DFT results

crystal & symmetry & system & functional & volume per atom [Å³ per atom] & experiment \\
\hline
tau-AlMn & No. 123 & - & DFT (r2SCAN) & 13.9 & - \\
Re6Ir & P63/m & no spin & DFT (r2SCAN) & 14.6 & - \\
Zr₃B₄N & No. 166 & - & DFT (PBEsol) & 10.5 & - \\
Cs₂La₂SeO₆TeI₄ & No. 6 & - & hybrid DFT (HSE06) & 33.3 & - \\
Al₃InO₆ & No. 33 & - & DFT (r2SCAN) & 10.1 & - \\
ThRu4As10P2 & Imm2 & - & DFT (r2SCAN) & 17.8 & - \\
Sc₆Si₁₀O₂₉ & No. 2 & - & DFT (r2SCAN) & 11.5 & - \\
Cu₅Ag₃O₄ & No. 12 & - & r2SCAN+U & 14.7 & - \\
RuHfSi & No. 189 & - & DFT (r2SCAN) & 15.5 & - \\
Ni₂TaTe₂ & No. 164 & - & DFT (r2SCAN) & 21.6 & Ni2TaTe2 (Pnma): volume = 19.68 Å³/atom (diffraction) \\
Zr₂Si₃ & No. 59 & - & DFT (r2SCAN) & 17.1 & - \\
MoNbScC₃ & No. 156 & - & DFT (PBEsol) & 11.0 & - \\
NiLaSrH₅ & No. 14 & - & DFT (r2SCAN) & 13.5 & - \\
Mo₂W₂Ta₅B₂ & No. 65 & - & DFT (r2SCAN) & 14.7 & - \\
YAlB₂O₆ & No. 148 & - & DFT (r2SCAN) & 9.7 & - \\
ZrScAsTe & No. 160 & - & r2SCAN+rVV10 & 22.2 & - \\